First-principles data

Task: estimate the GGA-PBEsol result for a (100) slab of Au3 Co1 Cu2 Sn6 (space group C2/m, #12) (6.5 Å film).
Answer: WF 4.6 eV

Q: What does DFT-LDA give for a (11-20) slab of Ga2 In3 P4 Sb1 (space group R3m, #160) (8.2 Å film) (remark: doubtful: it includes the strain energy of another functional's geometry)?
A: The surface energy γ is 0.6 J m⁻².

Task: estimate the GGA-PBEsol result for the (100) surface of NbFeNiGa (space group I-4m2) (5.8 Å film).
Answer: DOS near EF (about ±0.2 eV) 0.995 states/eV per atom

Q: What does TM give for neutral Mg on the Zr site (12-fold site) in Bi2 Mg1 Zr6 (space group P31m, #157) (27-atom cell, from the pure elements) (remark: doubtful: it includes the strain energy of another functional's geometry)?
A: The energy of formation is 0.4 eV.

Task: estimate the LDA+SOC result for a (111) slab of CaF2-type UN2 (15.1 Å film).
Answer: electron affinity 5.0 eV

Task: estimate the GGA-PBEsol result for BaSb2O6 (space group P-31m).
Answer: formation energy from the elements -2.0 eV per atom

Task: estimate the GGA-PBEsol result for a (010) slab of Ba3 Ge2 In2 (space group Immm, #71) (10.1 Å film).
Answer: surface energy γ 0.7 J m⁻²

Task: estimate the HSE result for an As dopant on a S site in Ag1 Al2 Li1 S4 (space group I-4, #82) (1 in 16).
Answer: a 5.680 angstrom, lattice parameter c 10.34 angstrom, doped-site bond distance d_avg, averaged over the 4 nearest neighbours 2.506 angstrom and lattice volume change on a per-atom basis 1.210 %

Q: What does r2SCAN+SOC give for a Zr dopant on an In site in CsCl-type RhIn (space group Pm-3m, #221) (6.25% Zr)?
A: The DOS near EF (about ±0.4 eV) is 0.493 states/eV per atom.

Q: What does HSE give for neutral interstitial B in As5 B1 Ga4 (space group I-4, #82) (40-atom cell, from the pure elements) (remark: doubtful: it includes the strain energy of another functional's geometry)?
A: The energy of formation is 3.7 eV.

In experiments on TmSb (Fm-3m), the volume is 28.14 Å³/atom (diffraction).
Task: estimate the TM result for B1 TmSb.
Answer: volume per atom 29 Å3/atom

Task: estimate the MACE-MPA-0 (machine-learned potential) result for Ag3 In1 Zn3 (space group P6_3/m, #176).
Answer: frequency of the lowest Γ-point optical mode (negative values denote imaginary frequencies) 54.06 cm⁻¹

Task: estimate the PET-OMat-S (machine-learned potential) result for Al1 Co3 Cu1 (space group P2/m, #10).
Answer: bulk elastic modulus 155 GPa

Task: estimate the HSE result for a neutral missing Mg atom in Ca4 Mg1 (space group I4/m, #87) (25-atom cell).
Answer: DOS near EF (about ±0.4 eV) 0.881 states/eV per atom

Task: estimate the HSE result for Cs1 Hg3 Rb1 S8 Sn2 (space group P1, #1) (remark: doubtful: it relaxed to a cell whose proportions differ from the given one's by over 8%).
Answer: calculated band-gap energy 2.8 eV

Q: What does GGA-PBEsol give for the (110) surface of V2MoPd (space group P4/mmm) (8.7 Å film)?
A: The surface energy γ is 2.4 J m⁻².

Q: What does BEEF-vdW give for a (100) film of HfTaSi (about 11 Å thick (on the ordered crystal's own axes))?
A: The WF is 4.4 eV.

Q: What does r2SCAN+SOC give for a Si dopant on an Al site (next to 6 Al and 8 Ru) in Al4 Au1 Ru3 (space group Pmmm, #47) (1 in 16) (remark: doubtful: it includes the strain energy of another functional's geometry)?
A: The substitution energy E_sub is 0.3 eV.

Task: estimate the HSE result for Ge6 Se7 Sn2 Te1 (space group Pm, #6).
Answer: calculated width of the largest electronic gap close to EF 1.196 eV and calculated energy separation between the highest filled and lowest empty states 1.196 eV

Task: estimate the HSE12s+SOC result for a (11-20) slab of Cu2 Nb1 (space group P6/mmm, #191) (8.5 Å film).
Answer: DOS near EF (about ±0.2 eV) 0.660 states/eV per atom

Task: estimate the r²SCAN result for Ge3 Se4 Sn2 Te1 (space group Cm, #8) (remark: doubtful).
Answer: CBM effective mass 0.24 m_0

Task: estimate the BLYP result for Ca1 Fe1 P2 Ru1 (space group I-4m2, #119).
Answer: DOS near EF (about ±0.4 eV) 0.424 states/eV per atom

Q: What does optPBE-vdW give for a Ni dopant on a Rh site in Al1 Ir1 Rh1 Zn1 (space group F-43m, #216) (1 in 8) (remark: doubtful)?
A: The substitution energy E_sub is 0.5 eV.

Q: What does HSE give for Ba1 Cl4 Pd1 (space group Pbcn, #60)?
A: The calculated width of the largest electronic gap close to EF is 3.104 eV and the calculated energy separation between the highest filled and lowest empty states is 3.104 eV.

Task: estimate the EAM (force field) result for Co3 Cu1 Ni2 W2 (space group C2, #5).
Answer: volume per atom 13 Å3/atom

Task: estimate the GGA-PBEsol result for the (11-20) surface of Hf2ZrNbN3 (space group R3m) (7.9 Å film).
Answer: surface energy γ 2.5 J m⁻²

Q: What does SOGGA give for neutral Nb on the Mo site in C4 Mo1 Nb6 Ta1 (space group P3m1, #156) (48-atom cell, from the pure elements) (remark: doubtful: it includes the strain energy of another functional's geometry)?
A: The energy of formation is -0.6 eV.

Task: estimate the GGA-PBEsol result for the (100) surface of CeRu2P2 (space group I4/mmm) (6.0 Å film) (remark: doubtful: the cell's symmetry or starting geometry may have kept it from a lower structure).
Answer: DOS near EF (about ±0.2 eV) 1.445 states/eV per atom

Q: What does r²SCAN give for PtPdAgB (space group R3m)?
A: The formation energy from the elements is -0.2 eV per atom.

Task: estimate the SevenNet-l3i5 (machine-learned potential) result for a neutral missing Ni atom (11-fold site) in Hf1 Ni6 Si4 (space group P-6m2, #187) (33-atom cell, from the pure elements).
Answer: energy of formation 1.2 eV

Q: What does MS-PBEl give for Bi substituting for Y in YB6 (space group Pm-3m) (1 in 8) (remark: doubtful: it includes the strain energy of another functional's geometry)?
A: The substitution energy E_sub is 6.2 eV.

Q: What does r²SCAN give for a film, in (001) orientation, of B1 Mo1 Ta1 (about 8 Å thick (on the ordered crystal's own axes), with Ni for the outermost Mo)?
A: The WF is 4.5 eV.